orthorhombic Br1 Mn1 P1 (No. 29) (spins alternating (001) planes) was studied in DFT (LDA), where its magnetization M equals 0.00 μB per atom.

Within DFT-HSE06, tetragonal La2 Ni1 S4 (No. 139) is found to have a magnetization M of 0.10 μB per atom.

Ni2SiO4 (Fd-3m) (spins ferromagnetic) was studied in LDA (VWN), where its magnetization M equals 0.57 μB per atom.

orthorhombic Cr1 Ga1 O5 Pb2 (No. 46) was studied in PBE+U, where its magnetization M equals 0.00 μB per atom.

orthorhombic O6 Sb1 Sn2 V1 (No. 25) was studied in DFT-r2SCAN, where its magnetization M equals 0.08 μB per atom.

orthorhombic Ge1 Mn5 Ni1 Sn1 (No. 38) (-1.5% uniaxial strain along [001], other dimensions held) was studied in DFT-PBE, where its magnetization M equals 1.09 μB per atom.

Within DFT-r2SCAN, triclinic Mn2 O6 Ti1 V1 (No. 2) is found to have a magnetization M of 0.00 μB per atom.

Within DFT-PBEsol, hexagonal La1 Mn3 Si2 (No. 191) (on the lattice of LaOs3Si2) is found to have a magnetization M of 1.05 μB per atom.

Within DFT (LDA), monoclinic Hf1 O8 Ti2 V1 (No. 3) (+1% uniaxial strain along [010]) is found to have a magnetization M of 0.08 μB per atom.

Within DFT-PBEsol, hexagonal Fe6 Ga1 Sn1 (No. 187) (spins ferromagnetic) is found to have a magnetization M of 1.61 μB per atom.

MnSO4 (Cmcm) (+0.8% uniaxial strain along [010]) was studied in DFT-PBE, where its magnetization M equals 0.83 μB per atom.

Within WC, CoNiGeSi (Pmm2) (+2.4% biaxial strain in the (010) plane, other dimensions held) is found to have a magnetization M of 0.09 μB per atom.

L12-ordered Fe3Au was studied in DFT-PBEsol, where its magnetization M equals 1.95 μB per atom.

tetragonal K1 Li1 Mn1 S2 (No. 119) was studied in DFT-PBE (remark: not the ground state), where its magnetization M equals 1.00 μB per atom.

monoclinic Cr1 Mo1 Si2 (No. 4) (-2.4% biaxial strain in the (001) plane) was studied in DFT-r2SCAN (remark: doubtful), where its magnetization M equals 0.44 μB per atom.

Within TPSS, an atomically thin sheet of Cl2 Ni1 is found to have a magnetization M of 0.67 μB per atom.

Within DFT-r2SCAN, Cu4O3 (I41/amd) (-4.5% biaxial strain in the (001) plane) is found to have a magnetization M of 0.27 μB per atom.

Within DFT-PBE, cubic Ga1 Mn1 Ni2 (No. 225) is found to have a magnetization M of 1.03 μB per atom. In the lab, Ga1 Mn1 Ni2 (Fm-3m) shows a saturation moment per atom of 1.04 μB (L21, spontaneous magnetisation at 4.2 or 5 K).

Within DFT-PBEsol, orthorhombic Ca1 O6 Ru2 Sr1 (No. 38) (remark: doubtful: the k-mesh, or the interpolation on it, may be too coarse) is found to have a magnetization M of 0.01 μB per atom.

An atomically thin sheet of Br2 Co1 was studied in optB88-vdW (remark: not the ground state), where its magnetization M equals 0.91 μB per atom.

Within DFT-HSE06, tetragonal Ba1 Bi1 Mn1 P1 (No. 139) is found to have a magnetization M of 0.00 μB per atom.

Within DFT (LDA), cubic Mn1 S2 (No. 227) is found to have a magnetization M of 0.91 μB per atom.

Within TPSS, monoclinic Al1 Bi2 Fe1 O6 (No. 12) (remark: doubtful) is found to have a magnetization M of 0.24 μB per atom.

L10 FeNi (+2% biaxial strain in the (001) plane, other dimensions held) was studied in PW91, where its magnetization M equals 1.63 μB per atom. Measurements on unstrained Fe0.5Ni0.5 (alloy, Fm-3m) find a saturation moment per atom of 1.69 μB (experimental value quoted from Swartzendruber et al.).

tetragonal Ba1 Cr1 O2 (No. 123) (-2% biaxial strain in the (001) plane) was studied in DFT-PBEsol, where its magnetization M equals 0.00 μB per atom.

FePtNi6 (Cmcm) was studied in DFT-r2SCAN, where its magnetization M equals 0.99 μB per atom.

rhombohedral Eu5 O15 Sn4 Zr1 (No. 166) was studied in PBE+U, where its magnetization M equals 1.40 μB per atom.

cubic Co1 Mn1 (No. 221) was studied in vdW-DF-cx, where its magnetization M equals 1.99 μB per atom.

Within DFT-PBEsol, monoclinic Co1 Rh1 (No. 6) is found to have a magnetization M of 0.98 μB per atom.

cubic Cr3 F10 Tl1 (No. 225) was studied in DFT-r2SCAN, where its magnetization M equals 0.64 μB per atom.

Within PBE+U, triclinic Co1 Li1 O7 P2 (No. 1) is found to have a magnetization M of 0.00 μB per atom.

orthorhombic O8 Ti3 V1 (No. 65) was studied in WC, where its magnetization M equals 0.08 μB per atom.